Calculated properties

calcium digermanide (CaGe2) in P6_3mc, #186 by DFT (LDA) -> elastic-constant Debye temperature TD 338.1 K
intermetallic VMn2Hf in Fm-3m, #225 by DFT (r2SCAN) (remark: doubtful) -> elastic-constant Debye temperature TD 256.2 K
infinite-layer CaCuO2 by DFT (PBE) -> elastic-constant Debye temperature TD 542.8 K
Al1 As1 Ga1 Sb1 in P3m1, #156 by DFT (PBE) -> elastic-constant Debye temperature TD 298.5 K
TiTaMo2 in P4/mmm by DFT (PBE) -> elastic-constant Debye temperature TD 239.9 K
Cd4 S3 Se3 Zn2 in P3m1, #156 by DFT (PBEsol) -> elastic-constant Debye temperature TD 221.9 K
intermetallic Al2Pd3 in Fmmm, #69 by PET-OMAD-S (machine-learned potential) -> elastic-constant Debye temperature TD 277.0 K
In2AlP2As in P3m1 by DFT (r2SCAN) -> elastic-constant Debye temperature TD 327.5 K
GaAl2Sb3 (gallium aluminum antimonide) in P3m1, #156 by DFT (LDA) -> elastic-constant Debye temperature TD 284.9 K
CsCl-type TiCo by DFT (r2SCAN) -> elastic-constant Debye temperature TD 506.8 K [expt.: Debye temperature 400 K (from elastic constants, quoted from Siethoff)]
Ga5AlN6 in Cm by PET-OMAD-S+D3(BJ) (machine-learned potential) -> elastic-constant Debye temperature TD 629.7 K
Ga3 P1 Sb2 in Imm2, #44 by PET-OMat-S (machine-learned potential) -> elastic-constant Debye temperature TD 283.6 K